Q: What does DFT-HSE06 give for Lu4PdPt3P4 in Fmm2, #42?
A: The volume per atom is 18.2 Å³/atom.

Task: estimate the HISS result for BaCd2AgZn in Fmm2, #42.
Answer: calculated band gap 0.00 eV

Q: What does AM05 give for Y2C electride in R-3m, #166?
A: The average DOS within approximately ±0.2 eV of the Fermi level is 0.929 states/eV per atom and the Fermi-surface average of v_F is 2.170 10⁵ m/s.

Task: estimate the MACE-MPA-0 (machine-learned potential) result for ordered Ca4Sn0.5Ge0.5P in I4/mmm, #139.
Answer: incompressibility 37 GPa

Q: What does HSE06+D3(BJ) give for SbNS2F6 in C2/m, #12 (at 1 gigapascals)?
A: The calculated band gap is 3.46 eV.

Task: estimate the DFT-HSE06 result for GaAl2P3 in Imm2, #44.
Answer: calculated band gap 2.30 eV

Q: What does DD-r2SCANH give for ordered In0.2Al0.8P0.6As0.4 in Imm2, #44 (biaxial ε_∥ = -1.2%, (001) plane)?
A: The calculated band gap is 2.36 eV.

Task: estimate the DFT-r2SCAN result for LaAgZnAl2 in Imm2, #44.
Answer: formation enthalpy -0.42 eV per atom

Task: estimate the HISS result for Nb2GaSb3 in P-4m2, #115.
Answer: calculated band gap 0.00 eV

Task: estimate the DFT-PBEsol result for AlBP2 in R3m, #160 (at 4 gigapascals).
Answer: calculated minimum direct band gap 1.509 eV

Q: What does DFT-r2SCAN give for BaMg4Ge2Si in P4/mmm, #123?
A: The unit-cell parameter a is 4.622 Å, the unit-cell edge length c is 8.713 Å, the ρ_calc is 3.639 g/cm³ and the mean distance to the closest neighbouring atom is 2.811 Å.

Task: estimate the HSEsol result for MgNb2Ni3 in P4/mmm, #123 (biaxial ε_∥ = -0.8%, (001) plane) (remark: without LO-TO splitting).
Answer: maximum zone-center phonon frequency (no LO-TO splitting) 296 cm-1

Task: estimate the DFT-r2SCAN result for TiTaAl4 in Amm2.
Answer: formation enthalpy -0.38 eV per atom

Task: estimate the DFT-r2SCAN result for ordered Al0.125Ga0.875N in P3m1, #156.
Answer: ρ_calc 5.785 g/cm³, mean distance to the closest neighbouring atom 1.926 Å, unit-cell parameter a 6.346 Å, unit-cell edge length c 5.161 Å, average nearest-neighbor distance around Al (CN = 4) 1.896 Å and average nearest-neighbor distance around Ga (CN = 4) 1.947 Å

Task: estimate the LAK result for Mn2FeHf3Sb6 in P-31m.
Answer: average DOS within approximately ±0.4 eV of the Fermi level 0.418 states/eV per atom, spin polarisation in the vicinity of the Fermi level -13.76 % and max. atomic spin moment m_s 3.969 Bohr magnetons

Task: estimate the SevenNet-0 (machine-learned potential) result for ordered La3As1.5P0.5 in Cm, #8 (uniaxial strain ∥ [100]: +1%).
Answer: lowest zone-center optical phonon frequency (negative if imaginary) 51.84 cm-1

Q: What does DFT-PBEsol give for GaPbIO6 in P312, #149 (biaxial ε_∥ = -0.5%, (0001) plane)?
A: The strain energy E_s is 0.548 meV per atom and the half-trace of the in-plane stress tensor (compression negative) is -1.271 GPa.

Task: estimate the r2SCAN+D3(BJ) result for trigonal Se (biaxial ε_∥ = +1.6%, (11-20) plane) (remark: doubtful: two programs disagree under rev-vdW-DF2).
Answer: unit-cell parameter a 4.347 Å
In experiments on unstrained Se (trigonal A8, P3121), a = 4.364, c = 4.959 Å (298 K).

Q: What does DFT-PBEsol give for Ca4SnTe5 in I4/mmm, #139?
A: The formation enthalpy is -1.38 eV per atom.

Q: What does DFT (LDA) give for Ag2ZnPbTe4 in I-42m (remark: doubtful: it includes the strain energy of another functional's geometry)?
A: The formation enthalpy is -0.06 eV per atom.

Q: What does revTPSS give for Ba2SrSb2 in P-3m1 (on the lattice of Ba2SrBi2)?
A: The calculated minimum direct band gap is 0.627 eV.

Q: What does RS-DDH give for ScAl2N3 in I-4m2, #119 (uniaxial strain ∥ [100]: -1.5%)?
A: The calculated band gap is 3.82 eV.

Task: estimate the SG4 result for Pb3Ga3Ge2SbO14 in P321.
Answer: conduction-band effective mass 0.51 m₀

Q: What does MACE-MPA-0+D3(BJ) (machine-learned potential) give for ZrSn2S5Se in P3m1, #156 (at the lattice parameters of TiSn2S5Se) (remark: without LO-TO splitting)?
A: The maximum zone-center phonon frequency (no LO-TO splitting) is 359 cm-1.

Q: What does DFT-r2SCAN give for MnFeNiGa in F-43m, #216 (at 10 gigapascals)?
A: The unit-cell parameter a is 5.625 Å, the ρ_calc is 8.926 g/cm³, the mean distance to the closest neighbouring atom is 2.436 Å, the minimum distance from Mn to its nearest neighbors is 2.436 Å, the distance from Mn to its farthest first-shell neighbor is 2.436 Å and the change in cell volume is -4.789 %.
Experiment gives MnFeNiGa (F-43m) at ambient pressure a = 5.799 Å (powder X-ray diffraction).

Task: estimate the DFT (LDA) result for Sc4S4TeSe in Imm2.
Answer: calculated band gap 1.60 eV

Task: estimate the TM result for Ti2RuMoN2 in Imm2, #44.
Answer: average DOS within approximately ±0.2 eV of the Fermi level 0.379 states/eV per atom

Task: estimate the DFT-PBEsol result for K4Be4AsP3 in Imm2 (remark: doubtful).
Answer: conduction-band effective mass 0.42 m₀

Q: What does DD-r2SCANH give for NaLi2BrI2 in I4/mmm, #139 (at 4 gigapascals)?
A: The calculated minimum direct band gap is 6.936 eV.

Task: estimate the SevenNet-l3i5 (machine-learned potential) result for BaNi2Si in Pmmn, #59.
Answer: lowest zone-center optical phonon frequency (negative if imaginary) 49.14 cm-1

Q: What does DFT-r2SCAN give for WCl3 in R-3c, #167 (remark: doubtful: a missing or small moment may come from starting with too little spin, or none)?
A: The average DOS within approximately ±0.2 eV of the Fermi level is 0.815 states/eV per atom.

Q: What does PET-MAD-S 1.6 (machine-learned potential) give for Mg3BN3 in P63/mmc (-1.5% biaxial strain in the (0001) plane)?
A: The volume per atom is 12.1 Å³/atom.
As measured, unstrained Mg3BN3 (P63/mmc) has a volume of 12.46 Å³/atom (diffraction).